First-principles data

PBEsol gives Mn2AuC (C2/m) a D(E) averaged from about 0.4 eV below to about 0.4 eV above E_F of 0.715 states/eV per atom, a degree of spin polarisation around E_F of -3.13 % and a highest spin magnetic moment among all atomic sites of 2.218 μB.
MACE-MPA-0 (machine-learned potential) predicts that Ga₂InBP₄ (R3m) has a ΔH_f of -0.11 eV per atom.
r2SCAN gives Mg3Te2S (Cc) (at 1.5 GPa) a low-frequency dielectric constant of 7.1.
PBEsol predicts that LaTaO4 (Cmc21) (+2% uniaxial strain along [010], other dimensions held) (remark: without LO-TO splitting) has a highest Γ-point phonon frequency of 817 cm-1. Experimentally, unstrained LaTaO4 (P21/c) has a highest zone-centre phonon of 832 cm⁻¹ (polycrystal, 97.5% dense, infrared reflectivity fit).
r2SCAN+rVV10 gives Mo₂WHfS₈ (C2) a mean atomic volume of 19.0 A^3/atom.
PBEsol+SOC gives Cr₇V (I4/mmm) a D(E) averaged from about 0.2 eV below to about 0.2 eV above E_F of 0.617 states/eV per atom.
PBEsol predicts that CsKRb2Mg4P4 (I4mm) (+2% biaxial strain in the (100) plane) (remark: without LO-TO splitting) has a highest Γ-point phonon frequency of 330 cm-1.
r2SCAN predicts that hexagonal MoP (-1.5% (112̄0) biaxial strain) has a frequency of the lowest Γ-point optical mode (negative values denote imaginary frequencies) of 413.1 cm-1.